compound, space group, system, experiment, theory, remark, result
(C2H6)(CH4)(HCl)2(PCl2F), "P-1, triclinic", -, -, the Bethe-Salpeter equation (on r2SCAN's bands), -, "BSE binding energy of the lowest singlet exciton 2.644 eV; singlet–triplet energy gap ΔEST 1407.9 meV; f_osc (first bright exciton, optimal polarization) 1.3 per nm³; total oscillator strength of the lowest bright exciton 0.44 per nm³; energy spacing from the lowest singlet exciton (S1) to the first nondark one 0.000 meV; energy separation from S1 to the first bright excitonic state 0.000 meV"
Nb2MoGa, P42/mmc, -, -, r2SCAN meta-GGA, -, ρ 8.88 g/cm³; E_hull (compound itself excluded from the hull) 101 meV/atom; cohesive energy 5.54 eV atom⁻¹; electronic density of states at the Fermi level N(EF) 0.87 per eV per atom
beta-diniobium carbide, "P-31m, trigonal", -, "Nb2C (hcp, P63/mmc): resistivity = 65 μΩ cm (298 K)", "phonons alone in r2SCAN, at 300 K", -, "electron mean free path λ at 300 K (r2SCAN, with any SOC correction) 5.7 nm; phonon contribution to the electrical resistivity at 300 K 37.78 μΩ-cm"
BeGeO5Ti, "Pnma, orthorhombic", -, -, r2SCAN meta-GGA, -, volume 9.8 Å3/atom
EuTa2WS6, Amm2, -, -, r2SCAN meta-GGA, the magnetic order is undecided, net magnetic moment μ 0.70 μB/atom
Be2GeS4, "P-42m, tetragonal", -, -, r2SCAN meta-GGA, -, ρ 3.00 g/cm³; E_hull (compound itself excluded from the hull) 56 meV/atom; cohesive energy 4.14 eV atom⁻¹
LiCaPdAgSb2, R3m, -, -, r2SCAN+rVV10, -, ρ 6.14 g/cm³; E_hull (compound itself excluded from the hull) 138 meV/atom; cohesive energy 3.41 eV atom⁻¹; electronic density of states at the Fermi level N(EF) 0.56 per eV per atom
CoNSr, "P4/mmm, tetragonal", -, -, r2SCAN meta-GGA, -, shear elastic modulus 51 GPa; elastic modulus 129 GPa
Zr10Co5Ir4CuSn2Bi8, P2, -, -, r2SCAN meta-GGA, -, ρ 10.51 g/cm³; cohesive energy 5.16 eV atom⁻¹
AsCdCs4CuSn, "Pmma, orthorhombic", -, -, r2SCAN meta-GGA, -, volume 41.2 Å3/atom
Ga5InN6, "Pmc21, orthorhombic", "temperature: 300, bands: hse06, carriers: holes, doping: 19", -, perturbation theory (r2SCAN), -, electronic relative permittivity εel provided to AMSET 5.8
K2Na2O12Ta3W, "R3m, rhombohedral", -, -, r2SCAN meta-GGA, -, shear elastic modulus 125 GPa; elastic modulus 313 GPa
tetratitanium heptoxide, "C2/m, monoclinic", -, "Ti4O7 (room-temperature triclinic, P-1): density = 4.32 g/cm³ (298 K, X-ray density); Ti4O7 (triclinic, P-1): cohesive energy = 6.5843 eV per atom (0 K)", r2SCAN meta-GGA, -, ρ 4.20 g/cm³; cohesive energy 6.77 eV atom⁻¹; electronic density of states at the Fermi level N(EF) 0.22 per eV per atom
AlRhZn2, "Fm-3m, cubic", -, -, r2SCAN meta-GGA, -, ρ 7.88 g/cm³; E_hull (compound itself excluded from the hull) 294 meV/atom; cohesive energy 3.28 eV atom⁻¹; electronic density of states at the Fermi level N(EF) 0.33 per eV per atom
2H-barium nickelate, -, -, volume = 13.20 Å³/atom (diffraction), r2SCAN+U, -, volume 13.2 Å3/atom
O12Sr2Ti5, "Amm2, orthorhombic", -, -, HSE06 hybrid DFT, -, computed minimum direct energy gap 3.76 eV; bandgap calculated with spin–orbit coupling (SOC) 3.25 eV